Computed values

WC gives Br4PbSn (space group No. 12) a calculated smallest direct gap of 2.167 eV.
HSE06 gives a sheet of Sb2SeTe2 (space group R3m) (1 layer) a calculated smallest direct gap of 1.165 eV. Measurements on bulk Sb2SeTe2 (alloy, R-3m) find a band gap of 0.42 eV (98 K, FTIR).
non-SCC DFTB+LJ (tight binding) predicts that BN (space group No. 187) has a calculated smallest direct gap of 3.949 eV. In the lab, BN (hexagonal (h-BN), P63/mmc) shows a smallest direct gap of 6.4 eV (film, 300 K, photocurrent spectroscopy).
HSE03 predicts that the (100) surface plane of AgBrCl3Li3 (space group No. 107) (12.9 Å film) has a calculated smallest direct gap of 4.620 eV.
LDA gives the (100) surface plane of AgLiS (space group No. 63) (6.8 Å film) a calculated smallest direct gap of 2.221 eV.
PBEsol gives the (11-20) surface plane of AsGaInSb (space group No. 160) (8.6 Å film) a calculated smallest direct gap of 0.807 eV.
PBEsol gives the (100) surface plane of GeHfO4 (space group No. 65) (9.7 Å film) a calculated smallest direct gap of 0.641 eV.
PBE0@PBE predicts that the (010) surface of Si2N2O (space group Cmc21) (8.3 Å film) has a calculated smallest direct gap of 5.192 eV.
SCC-DFTB+LJ (tight binding) gives the (111) surface plane of C (space group No. 227) (8.2 Å film, hydrogen-capped) a calculated smallest direct gap of 7.437 eV. In experiments on bulk C (diamond, Fd-3m), the smallest direct gap is 7.12 eV (single crystal, 133 K, reflectance).
PBE predicts that the (11-20) surface plane of CGeSiTi (space group No. 156) (5.4 Å film) has a calculated smallest direct gap of 0.752 eV.
HSE06@PBE predicts that the (100) surface of Ta2O5 (space group Pmmn) (7.7 Å film) has a calculated smallest direct gap of 5.195 eV. Experiment gives bulk Ta2O5 (Amm2) a band gap of 4.0 eV (powder, diffuse reflectance).
PBE+D3(BJ) predicts that an isolated sheet of BrPZn2 (space group No. 156) (1 layer) has a calculated smallest direct gap of 0.360 eV.